DFT results

PET-OMAD-S (machine-learned potential) predicts that TiVC2 (R-3m) (-1% biaxial strain in the (11-20) plane) has a strain energy per atom of 3.078 meV per atom and an average in-plane normal stress (+ tensile, − compressive) of -5.425 GPa.
GGA-PBE predicts that Hf2ZrTiN4 (Cmmm) (under 2 GPa pressure) has a DOS near EF (about ±0.2 eV) of 0.349 states/eV per atom.
r²SCAN predicts that CuAuRe2O8 (I-4) (remark: doubtful: it includes the strain energy of another functional's geometry) has a formation enthalpy of -1.14 eV per atom.
GGA-PBE predicts that SnSi7C8 (P3m1) (-3% [0001] uniaxial strain) has a calculated bandgap energy of 1.07 eV.
GGA-PBE gives LaTiSbO6 (P312) a lowest zone-centre optic mode frequency (negative when imaginary) of 99.87 cm-1, a mean high-frequency relative permittivity of 4.618, a directionally averaged long-wavelength refractive index of 2.149 and a ne − no of -0.199.
DFT-LDA gives LiPbAlBi2 (Pmmm) (under biaxial strain of +3.6% in the (001) plane) an atomic volume of 30.8 Å3/atom.
r2SCAN+D3(BJ) predicts that InGaS2 (P3m1) has an atomic volume of 23.8 Å3/atom.
GGA-PBE gives an isolated sheet of Ti2Sn2ReSe10 an E_vac − EF of 5.52 eV.
EAM (force field) predicts that Fe8Co7Pd (P4/mmm) has a lowest zone-centre optic mode frequency (negative when imaginary) of 53.93 cm-1.
GGA-PBEsol gives SnSiGe2 (R3m) a lattice parameter a of 4.117 Å, a unit-cell parameter c of 40.49 Å, a theoretical density of 4.895 g/cm3, a nearest-neighbor distance averaged over all atoms of 2.476 Å, a shortest Si–neighbor distance in the first coordination shell of 2.389 Å and a longest Si–neighbour distance in the first coordination sphere of 2.486 Å.
PW91 predicts that Pb3Sn2TiO9 (Pm) (remark: doubtful: it includes the strain energy of another functional's geometry) has a formation enthalpy of -1.70 eV per atom.
r²SCAN gives a sheet of InSe a formation enthalpy of -0.66 eV per atom.
PBE+U gives ScAg2NiF7 (Imma) an atomic volume of 14.5 Å3/atom.
GGA-PBEsol predicts that ZrTiO4 (I-4m2) (+1% axial strain along [110] at fixed cross-section) has a lowest zone-centre optic mode frequency (negative when imaginary) of -161.1 cm-1.
PET-MAD-S 1.6 (machine-learned potential) predicts that TiNb5W2C4 (Pm) (-0.8% uniaxial strain along [001]) has an atomic volume of 13.4 Å3/atom.
AM05 predicts that Hf3C2 (P63/mmc) (remark: doubtful) has a DOS near EF (about ±0.2 eV) of 0.220 states/eV per atom.
PET-MAD-S 1.6 (machine-learned potential) predicts that TiO2 (P42/mnm) (lattice parameters set to SnO2 values) has an elastic constant C44 of 95.44 GPa, a Poisson's ratio νH in the Hill approximation of 0.196, an isotropic aggregate VP of 7.950 km/s, a vt (polycrystal) of 4.891 km/s and a θD from the mean sound velocity of 700.2 K. When unstrained TiO2 (phase not stated) is measured, the Debye temperature is 781 K (298 K, from elastic constants, sound velocities). When unstrained TiO2 (rutile, P42/mnm) is measured, the Poisson's ratio is 0.28, the longitudinal speed of sound is 9400 m/s, or 9.4 km/s (average value) and the transverse speed of sound is 5.138 km/s (single crystal, 298 K, Hill average from single-crystal constants, ultrasonic pulse).
r2SCAN+rVV10 gives Mn2SbCl (P3m1) (remark: doubtful: the cell's symmetry or starting geometry may have kept it from a lower structure) a net magnetization of 2.47 μB/atom.
GGA-PBEsol gives YSc4N5 (R-3m) (+1.6% biaxial strain in (10-10), no Poisson relaxation) a nearest-neighbor distance averaged over all atoms of 2.275 Å, a shortest Y–neighbor distance in the first coordination shell of 2.372 Å and a longest Y–neighbour distance in the first coordination sphere of 2.380 Å.
GGA-PBEsol predicts that MnP-type NiSi (Pnma) has a DOS near EF (about ±0.2 eV) of 0.246 states/eV per atom.
r2SCAN+rVV10 gives HfTi3Si4 (P21/m) a DOS near EF (about ±0.4 eV) of 0.358 states/eV per atom.
DFT-LDA predicts that delta3-MoN (+2% biaxial strain in (0001), no Poisson relaxation) (remark: doubtful: the average over energy may be far from the value at the Fermi level itself, and can even change the other way) has a DOS near EF (about ±0.4 eV) of 0.400 states/eV per atom.
DFT-LDA predicts that Al2Te3 (R3) has a conduction-band effective mass of 0.15 m0.
PBE+D4 predicts that δ-GaSe (under biaxial strain of +2.4% in the (0001) plane) has a calculated smallest direct gap of 0.247 eV. As measured, GaSe (P63mc) has a band gap of 2.3 eV (film, 3 layers, 77 K, scanning tunnelling spectroscopy).
PET-OMAD-S (machine-learned potential) predicts that Y2AlSi2 (Immm) (+1.5% [010] uniaxial strain) has a strain energy per atom of 1.674 meV per atom and a uniaxial stress (tension positive) of 1.744 GPa.
PET-OMat-S (machine-learned potential) predicts that ZrTi3O8 (P-4m2) (-0.75% uniaxial strain along [110]) has an atomic volume of 12.4 Å3/atom.
PET-OMat-S (machine-learned potential) gives TiPb2TaO6 (Pmm2) a lowest zone-centre optic mode frequency (negative when imaginary) of 12.82 cm-1.
GFN1-xTB (tight binding) gives In3P2As (Cc) (remark: without LO-TO splitting) a highest phonon wavenumber at q = 0 (without LO–TO splitting) of 342 cm-1.
DFT-LDA predicts that Pb2SSe (P-3m1) has a hole effective mass mh* harmonically averaged over directions of 0.245 m0.
PBE+D3(BJ) predicts that AlP (F-43m) (lattice parameters set to AlAs values) (remark: without LO-TO splitting) has a highest phonon wavenumber at q = 0 (without LO–TO splitting) of 387 cm-1. Experiment gives unstrained AlP (F-43m) a zone-centre TO phonon of 54.3 meV.
r²SCAN gives InGaN2 (P-4m2) (+4.5% [001] uniaxial strain) a strain energy per atom of 11.42 meV per atom and a uniaxial stress (tension positive) of 6.630 GPa.
GGA-PBEsol gives ZrTi3Si4 (Cc) (under biaxial strain of +0.75% in the (001) plane) a DOS near EF (about ±0.4 eV) of 0.419 states/eV per atom.